Calculated properties

Formula & Space group & Case & experiment & Method & Remark & Cell volume per atom [Å³/atom] \\
\hline
In7As5Sb2 & No. 160 & - & - & GFN1-xTB (tight binding) & - & 29.9 \\
Sc3YN2 & P63/mmc & - & - & GGA-PBEsol & - & 16.4 \\
Pd3NiAu2 & No. 123 & opposite spins on successive (001) layers & - & GGA-PBEsol & - & 14.7 \\
Ba2RhPdSn4 & No. 38 & pressurized to 3 GPa & - & GGA-PBEsol & - & 25.0 \\
V3FeAl2C2 & No. 156 & (0001) in-plane biaxial strain of +2% & - & GGA-PBEsol & - & 11.8 \\
Sn4ZnTe5 & No. 139 & - & - & GGA-PBEsol & - & 29.5 \\
ZrTiVN3 & No. 164 & P-3m1 site ordering, fraction of unlike pairs = 33% & - & GGA-PBEsol & - & 9.8 \\
C16H6N4O4 & P21 & at 3 GPa & C16H6N4O4 (P21) at ambient pressure: volume = 10.83 Å³/atom (100 K, diffraction) & HSE06+D3(BJ) & doubtful: the cell isn't fully relaxed & 9.4 \\
Zr2Mo2CN3 & No. 44 & - & - & SevenNet-l3i5 (machine-learned potential) & - & 11.8 \\
TaAu3Ni & No. 15 & - & - & r²SCAN & - & 16.1 \\
Co5Cu & No. 10 & - & - & MEAM (force field) & - & 11.3 \\
PbCdS2 & No. 123 & - & - & GGA-PBEsol & - & 22.7 \\
Ca3MgS4 & No. 65 & - & - & MACE-MPA-0 (machine-learned potential) & - & 22.0 \\
HgCN2 & No. 166 & - & HgCN2 (P21/c): volume = 15.25 Å³/atom (diffraction) & PET-OMAD-S (machine-learned potential) & - & 13.9 \\
CrPt3 & No. 139 & parallel spin alignment & CrPt3 (Pm-3m): volume = 14.52 Å³/atom (diffraction) & AM05 & - & 14.2 \\
ordered Cs0.5Rb0.5NaSe0.5S0.5 & No. 6 & - & - & r²SCAN & - & 30.7 \\